DFT results

- orthorhombic W-Co-Pt-Ni compound W₆CoPtNi₄ in Amm2, -1.5% biaxial strain in the (100) plane: DFT-PBEsol volume 13.0 Å³/atom
- tetragonal sodium beryllium arsenide NaBeAs in P4/nmm: SevenNet-0 (machine-learned potential) volume 17.7 Å³/atom; vs experiment: NaBeAs (P63/mmc): volume = 18.85 Å³/atom (diffraction)
- orthorhombic BaSi2 in Pnma: PET-OMat-S (machine-learned potential) volume 29.7 Å³/atom; vs experiment: volume = 29.03 Å³/atom (diffraction)
- tetragonal Ti-Pt-Al compound TiPt₂Al in P4/mmm, -2% biaxial strain in the (001) plane: EAM (force field) (remark: doubtful: it relaxed to a cell whose proportions differ from the given one's by over 8%) volume 15.4 Å³/atom
- AgCu2Sn4 in R-3m: HISS volume 21.4 Å³/atom
- orthorhombic ordered GaSb₀.₂₅As₀.₇₅ in Cmc2₁: DFT-PBEsol volume 24.1 Å³/atom
- orthorhombic silver copper fluoride Ag₂CuF₄ in Cmce, +0.5% biaxial strain in the (001) plane: DFT (r2SCAN) volume 15.4 Å³/atom
- tetragonal Pb-Sn compound Pb₅Sn₃ in P4/mmm: hybrid DFT (HSE06) volume 29.6 Å³/atom
- triclinic MgCdZnSe₂S in P1, P1 order with 50% unlike pairs: DFT (r2SCAN) volume 24.6 Å³/atom
- tetragonal Mo-Cu-Al compound MoCuAl₂ in P4/mmm, +1.2% biaxial strain in the (100) plane: DFT (r2SCAN) volume 14.0 Å³/atom
- monoclinic C₆H₃Cl₃ in C2/c, at 3 GPa: HSE06+D3 volume 12.5 Å³/atom
- orthorhombic Ba-Fe-Ga compound BaFe₂Ga₅ in Immm: SevenNet-0 (machine-learned potential) volume 19.4 Å³/atom